LDA predicts that 1T-HfSe2 has a lowest Γ-point phonon frequency excluding acoustic modes (imaginary reported as negative) of 95.33 1/cm.

GGA-PBE gives hexagonal CsCdBr3 a lowest Γ-point phonon frequency excluding acoustic modes (imaginary reported as negative) of 14.22 1/cm, a mean clamped-ion dielectric constant of 3.267, a n_avg (long-wavelength limit, mean over directions) of 1.808 and an extraordinary minus ordinary refractive index of 0.075. As measured, CsCdBr3 (P63/mmc) has a refractive index of 1.76 (hexagonal, at 1000 nm).

GGA-PBEsol predicts that BaSrTi2O6 in Amm2 has a lowest Γ-point phonon frequency excluding acoustic modes (imaginary reported as negative) of -65.45 1/cm, a mean clamped-ion dielectric constant of 6.274 and a n_avg (long-wavelength limit, mean over directions) of 2.505. Experimentally, Ba0.5Sr0.5TiO3 (alloy, Pm-3m) has an electronic permittivity of 5.72 (298 K, square of refractive index, film deposited at 40% OMR, refractive index squared) and a refractive index of 2.37 (film, at 600 nm, 298 K).

GGA-PBEsol predicts that Hg2Zn2S3Se in P3m1 (constrained to the Cd2Zn2S3Se lattice) has a lowest Γ-point phonon frequency excluding acoustic modes (imaginary reported as negative) of 13.03 1/cm.

PBE+D3(BJ) gives ordered W0.5Mo0.5Se2 in P-6m2 (biaxial ε∥ = +2.4%, (0001) plane) a lowest Γ-point phonon frequency excluding acoustic modes (imaginary reported as negative) of 26.93 1/cm.

PBE+D3(BJ) gives In4S3Se3 in P2/m a lowest Γ-point phonon frequency excluding acoustic modes (imaginary reported as negative) of -103.0 1/cm.

PET-OMat-S (machine-learned potential) gives TiAu2 in I4/mmm a lowest Γ-point phonon frequency excluding acoustic modes (imaginary reported as negative) of 109.2 1/cm.

PBE+D3(BJ) predicts that γ-GaSe (biaxial ε∥ = -1%, (0001) plane) has a lowest Γ-point phonon frequency excluding acoustic modes (imaginary reported as negative) of 53.50 1/cm.

GGA-PBE gives ScBN2 in P4/mmm a lowest Γ-point phonon frequency excluding acoustic modes (imaginary reported as negative) of -739.8 1/cm.

EAM (force field) gives FePtPd2Ni4 in Pmm2 a lowest Γ-point phonon frequency excluding acoustic modes (imaginary reported as negative) of 102.1 1/cm.

LDA gives w-BN in P6_3mc a lowest Γ-point phonon frequency excluding acoustic modes (imaginary reported as negative) of 476.4 1/cm, a mean clamped-ion dielectric constant of 4.578, a n_avg (long-wavelength limit, mean over directions) of 2.140 and an extraordinary minus ordinary refractive index of 0.035. In the lab, BN (cubic, F-43m) shows a refractive index of 2.12. In the lab, BN (hexagonal layered (hBN), P63/mmc) shows a size of the birefringence of 0.9 (single crystal, at 250 nm, optically negative, imaging spectroscopic ellipsometry). In the lab, BN (phase not stated) shows an electronic permittivity of 4.5.

GGA-PBE gives TiNbSi4 in Amm2 a lowest Γ-point phonon frequency excluding acoustic modes (imaginary reported as negative) of 141.9 1/cm.

r²SCAN gives TaWAs2 in Pmm2 (biaxial ε∥ = -3.6%, (100) plane) a lowest Γ-point phonon frequency excluding acoustic modes (imaginary reported as negative) of 74.23 1/cm.

MACE-MPA-0 (machine-learned potential) predicts that MgHgSe2 in R3m (+1.6% biaxial strain in the (0001) plane) has a lowest Γ-point phonon frequency excluding acoustic modes (imaginary reported as negative) of 38.10 1/cm.

rVV10 predicts that CdI2-type MgI2 in P-3m1 (+1.6% biaxial strain in the (0001) plane) has a lowest Γ-point phonon frequency excluding acoustic modes (imaginary reported as negative) of 62.13 1/cm.

PET-MAD-S 1.6 (machine-learned potential) predicts that RbPb2PBr2 in P-6m2 (biaxial ε∥ = -2%, (0001) plane) has a lowest Γ-point phonon frequency excluding acoustic modes (imaginary reported as negative) of 36.56 1/cm.